Calculated properties

AuInSb (P3m1); optB86b-vdW; electronic DOS in a window of about ±0.4 eV centered on the Fermi energy: 0.508 states/eV per atom
rhombohedral Ta2WV2C5 (R3m, no. 160); r²SCAN+rVV10; electronic DOS in a window of about ±0.4 eV centered on the Fermi energy: 0.453 states/eV per atom
cubic Cr4Nb5Ta7 (P-43m, no. 215); GGA-PBEsol; electronic DOS in a window of about ±0.4 eV centered on the Fermi energy: 1.205 states/eV per atom; energy relative to the composition-weighted average of Nb3Cr and Ta3Cr in their Fm-3m forms: -19.42 meV atom⁻¹
tetragonal W5V4 (I4/mmm, no. 139), titanium-for-vanadium substitution (Ti_{V}), 8.33% Ti doping; r²SCAN+SOC (remark: doubtful); electronic DOS in a window of about ±0.4 eV centered on the Fermi energy: 0.844 states/eV per atom
hexagonal lithium peroxide (P63/mmc, no. 194); HSE; theoretical maximum gap around the Fermi energy: 4.614 eV; theoretical energy gap between occupied and unoccupied states: 4.614 eV; vs measured: optical gap 3.0 eV (powder, 295 K, UV/Vis diffuse reflectance)
trigonal Sn6CuAu3Pd2 (P-3m1, no. 164), (10-10) slab, 7.2 Å thick layer; r²SCAN; electronic DOS in a window of about ±0.2 eV centered on the Fermi energy: 0.475 states/eV per atom
Fe2Mo (P63/mmc), (10-10) surface, 4.0 Å film; GGA-PBEsol; total magnetic moment per atom: 1.21 μB/atom
hexagonal Ga3MnLa3Ge2 (P-62m, no. 189); MACE-MPA-0 (machine-learned potential) (remark: not the ground state); polycrystalline shear modulus in the Voigt-Reuss-Hill approximation: 21.21 GPa; Hill-averaged Young's modulus: 55.97 GPa; C11: 56.49 GPa; C12: 41.47 GPa; C13: 43.69 GPa; C33: 122.0 GPa
Si4C (C2), neutral Si vacancy (site 2 of 5), 40-atom cell, Si-rich; rSCAN (remark: doubtful: it includes the strain energy of another functional's geometry); E_f: 3.27 eV
monoclinic Ta2Y2C3 (C2/m, no. 12), (001) slab, 5.4 Å thick layer; GGA-PBEsol; surface energy per unit area: 2.11 J m⁻²
orthorhombic AuAg3Ru2O10 (Pmm2, no. 25); rev-vdW-DF2; total magnetic moment per atom: 0.02 μB/atom
IrNiSi (F-43m), (110) surface, 7.7 Å film; v2-sregTM; electron work function: 5.06 eV